First-principles data

CuSc₃N₂S₂ (No. 115) | hybrid DFT (HSE06) | calculated smallest direct gap 3.044 eV
Zn₅S₂Se₂Te (No. 160), +3% (10-10) biaxial strain | HSE12+SOC | calculated smallest direct gap 0.913 eV | total energy per atom referenced to zero strain 14.67 meV per atom | average in-plane stress (tensile positive) 3.331 GPa
Na2SrPbCl6 (R3) | SCAN | calculated smallest direct gap 4.683 eV
RbRhTe₂ (No. 166) | DFT (LDA) | calculated smallest direct gap 0.594 eV
Hf₂SSeTe₂ (No. 156) | hybrid DFT (HSE06) (remark: doubtful) | calculated smallest direct gap 1.176 eV
InGaPAs (No. 25) | M06-SX | calculated smallest direct gap 1.280 eV
Mg2SeTe (R-3m), at 1 GPa | B3PW91 | calculated smallest direct gap 2.571 eV
PtPdSe₄ (No. 14) | DFT-PBEsol | calculated smallest direct gap 0.750 eV
VFe₄AlSi₂ (No. 166), -1.5% (10-10) biaxial strain | hybrid DFT (HSE06) | calculated smallest direct gap 1.685 eV | total energy per atom referenced to zero strain 9.288 meV per atom | average in-plane stress (tensile positive) -9.636 GPa
In₇AlN₈ (No. 156) | hybrid DFT (HSE06) | calculated smallest direct gap 0.939 eV
lead chloride (No. 11), (100)-plane biaxial strain: +1.5%, cell clamped out of plane | DSH (remark: doubtful: the k-points may have missed a band edge, or a crossing of bands) | calculated smallest direct gap 5.739 eV; vs experiment: PbCl2 (Pnma): band gap 4.86 eV (probably a direct gap, at an unstated temperature, from optical spectra, on microcrystals embedded in NaCl)
Na₂CdS₂ (No. 156) | MS2 | calculated smallest direct gap 1.477 eV
lutetium oxybromide (No. 129) | hybrid DFT (HSE06) | calculated smallest direct gap 5.600 eV
zinc oxide, under uniaxial strain of +1% in the [1-100] direction | HISS | calculated smallest direct gap 3.458 eV | total energy per atom referenced to zero strain 0.523 meV per atom | stress along the uniaxial loading direction (positive for tension) 1.446 GPa; vs experiment: unstrained ZnO (P63mc): band gap 3.2 eV (bulk)
RbNa₂CuSe₂ (No. 107) | hybrid DFT (HSE06) | calculated smallest direct gap 3.195 eV | median optical transition energy 6.377 eV
Cd₂Zn₂S₃Te (No. 160) | mBEEF | calculated smallest direct gap 0.241 eV
MgAg₂SnS₄ (No. 111), (001)-plane biaxial strain: -3%, cell clamped out of plane | DSH | calculated smallest direct gap 2.298 eV
Sr2GaNbO6 (I4/m) | hybrid DFT (HSE06) | calculated smallest direct gap 4.962 eV; vs experiment: band gap 3.8 eV (powder, diffuse reflectance)
InGa₃N₄ (No. 160), under +2.25% shear between [1-100] and [11-20] | GW (G0W0 from r²SCAN) | calculated smallest direct gap 1.583 eV; vs experiment: In0.25Ga0.75N (alloy, wurtzite, P63mc): band gap 2.71 eV (film, spectroscopic ellipsometry)
Ga₂AlAs₃ (No. 20) | AM05 | calculated smallest direct gap 0.946 eV
Fr₆H₂BrCl₃ (No. 8), (100)-plane biaxial strain: +3%, cell clamped out of plane | hybrid DFT (HSE06) | calculated smallest direct gap 3.482 eV
MgCd3SeTe3 (Pmm2), +2% uniaxial strain along [010], other dimensions held | PBE0-1/3 | calculated smallest direct gap 2.853 eV
hexagonal lithium iodate | DFT-PBEsol | calculated smallest direct gap 3.515 eV
MgAl₂Se₄ (No. 166) | rev-vdW-DF2 | calculated smallest direct gap 1.048 eV
In₂GaAlP₄ (No. 6) | hybrid DFT (HSE06) | calculated smallest direct gap 1.778 eV
Cd₅OTe₄ (No. 119) | hybrid DFT (HSE06) | calculated smallest direct gap 1.263 eV
zinc-blende magnesium selenide (No. 216), +2% (110) biaxial strain | DFT-PBEsol | calculated smallest direct gap 2.275 eV; vs experiment: unstrained MgSe (zinc blende, F-43m): band gap 4.05 eV (300 K)
IrPS (P213), +2.4% uniaxial strain along [001] | MS0 | calculated smallest direct gap 2.725 eV
RbNaSe (P4/nmm) | CAM-B3LYP | calculated smallest direct gap 5.587 eV
Na₂BaSrAs₂ (No. 115) | LDA (VWN) | calculated smallest direct gap 0.937 eV
GaAl₂N₃ (No. 71) | hybrid DFT (HSE06) | calculated smallest direct gap 4.278 eV; vs experiment: GaAl2N3 (alloy, P63mc): band gap 4.87 eV (film, optical transmittance and reflectance)
Ba₅Ta₄O₁₅ (No. 164), +2% (0001) biaxial strain | HSEsol | calculated smallest direct gap 4.335 eV